{"compound": "Ge3Pb", "space_group": "R3m", "method": "PBEsol", "second-order elastic constant C33 [GPa]": 99.56, "second-order elastic constant C44 [GPa]": 24.45, "Poisson's ratio (Voigt–Reuss–Hill average)": 0.275, "polycrystalline longitudinal sound velocity [km/s]": 3.665, "aggregate shear-wave velocity V_S [km/s]": 2.043, "elastic Debye temperature θ_D [K]": 225.5}
{"compound": "AlO6Sr2Ta", "space_group": "I4/m", "method": "HSE06", "second-order elastic constant C33 [GPa]": 319.6, "second-order elastic constant C44 [GPa]": 131.3, "Poisson's ratio (Voigt–Reuss–Hill average)": 0.241, "polycrystalline longitudinal sound velocity [km/s]": 7.131, "aggregate shear-wave velocity V_S [km/s]": 4.166, "elastic Debye temperature θ_D [K]": 604.7}
{"compound": "CuAu-type CuGaSe2", "experiment": "CuGaSe2 (I-42d): Debye temperature 262 K (calorimetric, specific heat)", "method": "r2SCAN", "second-order elastic constant C33 [GPa]": 97.91, "second-order elastic constant C44 [GPa]": 43.72, "Poisson's ratio (Voigt–Reuss–Hill average)": 0.302, "polycrystalline longitudinal sound velocity [km/s]": 4.524, "aggregate shear-wave velocity V_S [km/s]": 2.409, "elastic Debye temperature θ_D [K]": 286.8}
{"compound": "ordered Mg0.5Cd0.25Zn0.25O", "space_group": "P-4m2", "method": "optPBE-vdW", "second-order elastic constant C33 [GPa]": 133.1, "second-order elastic constant C44 [GPa]": 52.37, "Poisson's ratio (Voigt–Reuss–Hill average)": 0.358, "polycrystalline longitudinal sound velocity [km/s]": 5.938, "aggregate shear-wave velocity V_S [km/s]": 2.792, "elastic Debye temperature θ_D [K]": 394.4}
{"compound": "Ga2LaSrZn2", "space_group": "P-3m1", "method": "PBEsol", "second-order elastic constant C33 [GPa]": 58.94, "second-order elastic constant C44 [GPa]": 27.81, "isotropically averaged Drude plasma energy [eV]": 3.437, "ab-plane unscreened plasma frequency [eV]": 3.563, "c-axis Drude plasma frequency [eV]": 3.169, "ρ_0λ averaged over transport directions [10⁻¹⁶ Ω m²]": 21.00}
{"compound": "ordered Li0.5K0.5AlS2", "space_group": "I-4", "method": "PBEsol", "second-order elastic constant C33 [GPa]": 28.42, "second-order elastic constant C44 [GPa]": 18.73, "Poisson's ratio (Voigt–Reuss–Hill average)": 0.306, "polycrystalline longitudinal sound velocity [km/s]": 4.955, "aggregate shear-wave velocity V_S [km/s]": 2.619, "elastic Debye temperature θ_D [K]": 310.4}
{"compound": "AlCaLa2O", "space_group": "P4/mmm", "method": "HSE06", "second-order elastic constant C33 [GPa]": 100.2, "second-order elastic constant C44 [GPa]": 50.40, "Poisson's ratio (Voigt–Reuss–Hill average)": 0.232, "polycrystalline longitudinal sound velocity [km/s]": 5.012, "aggregate shear-wave velocity V_S [km/s]": 2.960, "elastic Debye temperature θ_D [K]": 335.9}
{"compound": "RuPdGa2", "space_group": "P4/mmm", "method": "PBEsol", "second-order elastic constant C33 [GPa]": 270.9, "second-order elastic constant C44 [GPa]": 80.64, "Poisson's ratio (Voigt–Reuss–Hill average)": 0.343, "polycrystalline longitudinal sound velocity [km/s]": 5.270, "aggregate shear-wave velocity V_S [km/s]": 2.579, "elastic Debye temperature θ_D [K]": 360.1}
{"compound": "Fe2MnPt", "space_group": "I4/mmm", "method": "PBEsol", "remark": "not the ground state", "second-order elastic constant C33 [GPa]": 255.1, "second-order elastic constant C44 [GPa]": 77.43, "largest on-site spin moment [μB]": 3.108}
{"compound": "NbSi2Ta2Zr", "space_group": "I4mm", "method": "HSE06", "second-order elastic constant C33 [GPa]": 382.7, "second-order elastic constant C44 [GPa]": 83.08, "Poisson's ratio (Voigt–Reuss–Hill average)": 0.296}
{"compound": "LaCu2GeSi", "space_group": "I4mm", "method": "PBEsol", "second-order elastic constant C33 [GPa]": 171.1, "second-order elastic constant C44 [GPa]": 80.64, "isotropically averaged Drude plasma energy [eV]": 4.912, "ab-plane unscreened plasma frequency [eV]": 4.864, "c-axis Drude plasma frequency [eV]": 5.008, "ρ_0λ averaged over transport directions [10⁻¹⁶ Ω m²]": 15.35}
{"compound": "C2GaSTi4", "space_group": "P-6m2", "method": "PBEsol", "second-order elastic constant C33 [GPa]": 312.2, "second-order elastic constant C44 [GPa]": 137.0, "Poisson's ratio (Voigt–Reuss–Hill average)": 0.189, "polycrystalline longitudinal sound velocity [km/s]": 8.121, "aggregate shear-wave velocity V_S [km/s]": 5.030, "elastic Debye temperature θ_D [K]": 707.1}
{"compound": "SSe5Ti3", "space_group": "P3m1", "method": "HSE06+D3(BJ)", "second-order elastic constant C33 [GPa]": 64.15, "second-order elastic constant C44 [GPa]": 25.74, "Poisson's ratio (Voigt–Reuss–Hill average)": 0.186}
{"compound": "RbCaCO3F", "space_group": "P-6m2", "method": "LDA", "second-order elastic constant C33 [GPa]": 128.9, "second-order elastic constant C44 [GPa]": 20.11, "Poisson's ratio (Voigt–Reuss–Hill average)": 0.304, "polycrystalline longitudinal sound velocity [km/s]": 5.553, "aggregate shear-wave velocity V_S [km/s]": 2.946, "elastic Debye temperature θ_D [K]": 406.9}
{"compound": "Mg2Ni3W", "space_group": "P4/mmm", "method": "HSE06", "second-order elastic constant C33 [GPa]": 176.3, "second-order elastic constant C44 [GPa]": 96.88, "Poisson's ratio (Voigt–Reuss–Hill average)": 0.278, "polycrystalline longitudinal sound velocity [km/s]": 5.193, "aggregate shear-wave velocity V_S [km/s]": 2.881, "elastic Debye temperature θ_D [K]": 403.2}
{"compound": "Lu3Ni2Rh", "space_group": "P4/mmm", "method": "PBEsol", "second-order elastic constant C33 [GPa]": 167.1, "second-order elastic constant C44 [GPa]": 52.15, "Poisson's ratio (Voigt–Reuss–Hill average)": 0.322, "polycrystalline longitudinal sound velocity [km/s]": 3.881, "aggregate shear-wave velocity V_S [km/s]": 1.988, "elastic Debye temperature θ_D [K]": 255.3}